Sr2TiRuO6 (I4/m) by DFT-PBE -> calculated bandgap energy 0.00 eV
magnesium oxide, (001) slab, about 8 Å thick, with Zn for the outermost Mg by DFT-PBE -> calculated bandgap energy 1.42 eV
CeAgSb2 (100) (P4/nmm), 8.7 Å film by DFT-PBEsol -> calculated bandgap energy 0.00 eV [expt.: bulk CeAgSb2 (P4/nmm): band gap 0 eV (a metal, no gap)]
marcasite-type ruthenium diarsenide (Pnnm) by HSE03 -> calculated bandgap energy 0.86 eV [expt.: optical gap 0.8 eV (powder, 295 K, approximate, diffuse reflectance)]
InGa7Al2As10 (Pm) by PBE0 -> calculated bandgap energy 1.70 eV
indium, (111) slab, about 10 Å thick by PBEsol+D3 -> calculated bandgap energy 0.00 eV
PtSe2, sheet by hybrid DFT (HSE06) (remark: doubtful: the k-points may have missed a band edge, or a crossing of bands) -> calculated bandgap energy 2.02 eV
ordered GeS0.5Se0.5 (Pmc2_1), 2D slab, 1 layer by PBE0@PBE -> calculated bandgap energy 2.44 eV [expt.: bulk GeS0.5Se0.5 (alloy, Pnma): band gap 1.38 eV (polarised absorption and photoreflectance)]
Al5SbP2As2 (P1) by DFT (r2SCAN) -> calculated bandgap energy 1.57 eV
rhombohedral bismuth selenide by hybrid DFT (HSE06) -> calculated bandgap energy 0.58 eV [expt.: band gap 0.3 eV (quintuple-layer structure, ARPES)]
wurtzite AlP (P63mc), (11-20) surface, 3.9 Å film by hybrid DFT (HSE06) -> calculated bandgap energy 3.00 eV [expt.: bulk AlP (F-43m): band gap 2.42 eV (298 K)]
LaY5Al2O12 (Cm) by HSE06@PBE -> calculated bandgap energy 6.09 eV
SnTiSe4, 2D slab by DFT-PBEsol -> calculated bandgap energy 0.00 eV
Si2GeSn (R3m), (11-20) surface, 10.3 Å film, hydrogen-capped by DFT-PBE -> calculated bandgap energy 0.96 eV
orthorhombic perovskite strontium zirconate (Pnma) by DFT-PBEsol -> calculated bandgap energy 3.65 eV
BaCuInH6 (110) (F-43m), 10.8 Å film by DFT-PBEsol -> calculated bandgap energy 0.00 eV